[PET-OMat-S (machine-learned potential)] cubic antiperovskite Ca3GeO, +1.5% strain applied along the [001] axis: energy relative to the unstrained cell = 1.566 meV/atom, uniaxial stress, positive in tension = 1.576 GPa
[PBEsol] Al2AsGa2N3 in P3m1, under 5 GPa: volume = 13 Å³ per atom
[GFN1-xTB (tight binding)] PbSiGe6 in I-4, +3% biaxial strain in the (001) plane, other dimensions held: density of states within about 0.2 eV of the Fermi level = 0.031 states/eV per atom, energy relative to the unstrained cell = 19.09 meV/atom, mean in-plane stress, positive in tension = 3.636 GPa
[PBEsol] InO4RhZn in Imma: transverse speed of sound in a polycrystal = 2.752 km/s, elastic Debye temperature = 405.4 K
[LDA] O3-sodium cobalt oxide in R-3m: volume = 9 Å³ per atom
[HSE03] Cl2F2KV in P4/mmm: lowest optical phonon at the zone centre (negative if imaginary) = 49.88 cm⁻¹
[r2SCAN] CdMgS5Zn3 in R3m, ε_biax = +2% in the (0001) plane: static dielectric constant = 9
[HSE06] BHf2Ru6 in Fm-3m, lattice parameters set to Nb2Ru6B values: calculated band gap = 0.0 eV
[HSE06] YLuCo2C2 in Fmmm: calculated band gap = 0.0 eV
[HSE06] CsCaCO3F in P-6m2, on the lattice of CsPbCO3F: calculated smallest direct gap = 5.738 eV
[r2SCAN] In6Ti in Fm-3m, lattice parameters set to ZrIn6 values: density of states within about 0.2 eV of the Fermi level = 0.653 states/eV per atom, spin polarisation near the Fermi level = 19.95 %
[BLYP] In2TaTi in P4/mmm (remark: doubtful): mean Fermi velocity = 3.678 10⁵ m/s
[HSE06] metacinnabar (mercury sulfide), +0.5% strain applied along the [001] axis: calculated band gap = 0.4 eV [experimental value: HgS (F-43m): optical gap 0.54 eV (film, absorption edge from transmission and reflection)]
[TASK] Pb5Si3 in Amm2: density of states within about 0.2 eV of the Fermi level = 0.387 states/eV per atom
[r2SCAN] BaCdIn3 in I-4m2: lattice constant a = 4.878 Å, lattice constant c = 12.37 Å, density = 6.704 g/cm³, mean distance to the nearest neighbour = 3.070 Å, shortest distance from Ba to its first shell of neighbours = 3.733 Å, longest distance from Ba to its first shell of neighbours = 3.939 Å
[PBEsol] GeO8Ti2Zr in I-4: volume = 10 Å³ per atom